First-principles data

- K<sub>3</sub>AlTe<sub>3</sub> (potassium aluminum telluride) in P2<sub>1</sub>/c: Boltzmann equation in r²SCAN coherence fraction κ<sub>C</sub>/(κ<sub>P</sub> + κ<sub>C</sub>) at room temperature from r2SCAN BTE calculations 28.59 %, ratio of maximum to minimum directional lattice thermal conductivity at room temperature from the Boltzmann transport equation with the r2SCAN functional 1.26, lattice thermal conductivity along the least conductive direction at room temperature (BTE, r2SCAN) 0.35 W/mK, average frequency-normalised phonon linewidth at room temperature (Boltzmann transport, r2SCAN) 4.82 %, r2SCAN direction-averaged lattice thermal conductivity κ<sub>L</sub> at room temperature 0.383 W/mK
- Lu2Te3 in Fddd: r2SCAN splitting between the lowest and next conduction bands at the conduction band minimum 1.10 eV, minimum VB1–VB2 splitting over states near the VBM 0.00 eV, smallest principal effective mass of holes 0.47 m₀, highest hole effective mass in any crystal direction 0.47 m₀, depth of the highest opposite-spin valence state below the valence band maximum 0.00 eV, VB1–VB2 splitting at the VBM 0.00 eV
- intermetallic BaMg<sub>6</sub>Zn<sub>2</sub> in P4/mmm: vdW-DF-cx density 3.13 g/cc, formation energy with respect to competing phases 18 meV/atom, Fermi-level density of states 0.54 per eV per atom
- intermetallic Li<sub>4</sub>Sn in R-3m: r2SCAN net magnetization 0.00 μB per atom
- double perovskite AlCa<sub>2</sub>O<sub>6</sub>Ta: DD-r²SCANH with spin-orbit coupling lowest direct band-to-band transition energy minus band gap in DD-r2SCANH 0.09 eV
- Ga2PbTe in I-42d, (111) surface: r²SCAN+rVV10 surface energy per unit area 0.53 J/m^2
- ordered W<sub>0.5</sub>Mo<sub>0.5</sub>B in Amm2: r2SCAN bulk modulus K 342 GPa
- Sr<sub>6</sub>Nb<sub>7</sub>O<sub>21</sub> (strontium niobium oxide) in R-3, (21-31)-oriented surface: r2SCAN surface energy per unit area 1.20 J/m^2
- YBi3S6 in R-3: r²SCAN+rVV10 density 5.50 g/cc, cohesion energy 3.89 eV/atom
- La<sub>3</sub>V<sub>2</sub>N<sub>6</sub> (lanthanum vanadium nitride) in I4/mmm: r2SCAN V/N 13.8 Å^3/atom [observed: volume 14.01 Å³/atom (diffraction)]
- La3Mg7Tl4 in Immm: r2SCAN bulk modulus K 46 GPa
- BiIO<sub>2</sub>Pb in I4mm: ensemble Monte Carlo (on r²SCAN's valleys corrected by HSE06) electron drift velocity reduction from E<sub>peak</sub> to 2E_peak 27 %, peak electron drift velocity 1.38 10⁷ cm/s, electric field to reach 90% of the maximum electron drift velocity 190 kV/cm, Monte Carlo electron mobility along the field 100 cm²/Vs, threshold field E<sub>th</sub> for peak electron velocity 260 kV/cm, average energy per electron in an electric field of 100 kV/cm 0.057 eV